Simulation summary

Within BEEF-vdW, IrNi₂Ge₄ (R3̄m) is found to have a computed band gap of 0.00 eV. Within DD-RSH-CAM, ZrSiC₂ (P3m1) is found to have a computed band gap of 1.39 eV. NbTe₂Br₂ (P1̄) was studied in GLLB-SC, where its computed band gap equals 1.05 eV. MnS₂ (R3̄m) was studied in hybrid DFT (HSE06), where its computed band gap equals 0.51 eV. In experiments on MnS2 (Pa-3), the band gap is 2.0 eV (approximate value quoted from Zhou et al.). Within DFT (r2SCAN), brownmillerite Sr2In2O5 (Ima2) (-0.8% uniaxial strain along [100]) is found to have a computed band gap of 1.49 eV. C₃BrN (P2₁/m) (at p = 1 GPa) was studied in r²SCAN+D3(BJ), where its computed band gap equals 3.56 eV. Within hybrid DFT (HSE06), PdPtH₆ (R3̄) ((101̄0)-plane biaxial strain: +0.8%) is found to have a computed band gap of 0.00 eV. Within DFT (LDA), ScZrRu₂ (Fm3̄m) is found to have a computed band gap of 0.00 eV. Cu₂Ga₂Se₃S (C2) was studied in HISS, where its computed band gap equals 2.18 eV. Measurements on CuGaS0.5Se1.5 (alloy, I-42d) find an optical gap of 1.67 eV (absorption). Within GW (G0W0 from r²SCAN), SiSn (Pmm2) is found to have a computed band gap of 0.87 eV. Sr₂PbO₄ (I4/mmm) (at the lattice parameters of Sr₂GeO₄) was studied in hybrid DFT (HSE06), where its computed band gap equals 3.08 eV. As measured, Sr2PbO4 (Pbam) has an optical gap of 1.75 eV (roughly, at room temperature, by diffuse reflectance, on a powder). CsCoS₂ (Immm) (uniaxial strain ∥ [001]: -1.2%) was studied in hybrid DFT (HSE06) (remark: doubtful), where its computed band gap equals 1.02 eV.